ZrPtS4 (P2/m) was studied in PBE+D3(BJ), where its bulk modulus B equals 42 GPa.
Within optB86b-vdW, HfZrO4 (P-4m2) is found to have a mean atomic volume of 11.1 Å³ per atom.
CsNO (Amm2) was studied in DFT-LDA, where its transverse elastic wave velocity in the polycrystal equals 1.561 km s⁻¹ and its θD from the mean sound velocity equals 195.6 K.
Ga3AlN4 (Pm) (-2.25% biaxial strain in the (001) plane, other dimensions held) was studied in GGA-PBEsol, where its calculated lowest direct bandgap equals 2.671 eV. Experimentally, Ga3AlN4 (alloy, P63mc) has a band gap of 3.95 eV (film, 106 nm, 300 K, spectroscopic ellipsometry).
Within PBE+D3(BJ), MgZnO2 (P-4m2) (-1.6% biaxial strain in the (110) plane) is found to have a me* of 0.27 mₑ.
Within r2SCAN+rVV10, GeSe2 (P42/nmc) (remark: doubtful: it includes the strain energy of another functional's geometry) is found to have a formation energy of -0.26 eV per atom. Measurements on GeSe2 (P21/c) find a formation enthalpy of -102 kJ/mol (by combustion calorimetry in fluorine).
Within SevenNet-l3i5 (machine-learned potential), CuFeMn2O6 (R3) is found to have a C11 of 196.5 GPa, a C12 of 176.7 GPa, a C13 of 117.8 GPa, a C33 of 233.9 GPa and a C44 of 1.47 GPa.
Within GGA-PBE, Sc2Mn9Co3P7 (Pm) is found to have a total magnetic moment per atom of 0.21 μ_B/atom.
NaOH (Pbcm) was studied in PBEsol+D3, where its mean atomic volume equals 9.0 Å³ per atom. Experimentally, NaOH (P21/m) has a volume of 10.98 Å³/atom (diffraction).
Within PET-MAD-S 1.6 (machine-learned potential), Hf2Ta3C5 (C2/m) is found to have a min. optical phonon freq. at Γ (imag. as negative) of 98.02 cm^-1.
wurtzite InP (P63mc) was studied in revTPSS, where its mean atomic volume equals 25.9 Å³ per atom. In the lab, InP (F-43m) shows a volume of 25.41 Å³/atom (diffraction).
10H-SiC (P3m1) (+1.2% uniaxial strain along [1-100]) was studied in r²SCAN, where its lattice parameter a equals 3.103 Å, its c lattice constant equals 25.16 Å, its ρ equals 3.196 g/cm³, its mean distance to the closest neighbouring atom equals 1.888 Å, its d_min(Si–first shell) equals 1.887 Å and its distance from silicon to the furthest atom in its first coordination sphere equals 1.899 Å. When unstrained SiC (6H, P63mc) is measured, the density is 3.21 g/cm³ (calculated from cell, X-ray). When unstrained SiC (α-SiC X, hexagonal, P3m1) is measured, a = 3.079, c = 25.184 Å.
B20 OsSi (-1% biaxial strain in the (111) plane) was studied in GGA-PBEsol, where its calculated lowest direct bandgap equals 0.517 eV. Experiment gives unstrained OsSi (cubic, P213) a band gap of 0.34 eV.
In4Te2SeS (P3m1) (-2% biaxial strain in the (0001) plane) was studied in HSE06@PBE, where its calculated Eg equals 0.81 eV.
Sc4Fe2InAl (Pmmm) was studied in GGA-PBE, where its mean atomic volume equals 18.1 Å³ per atom.
Within DFT-LDA, PbSe (F-43m) (remark: without LO-TO splitting) is found to have a highest-frequency Γ mode without LO–TO splitting of 130 cm^-1. When PbSe (Fm-3m) is measured, the zone-centre TO phonon is 5.4 meV (far-infrared reflection).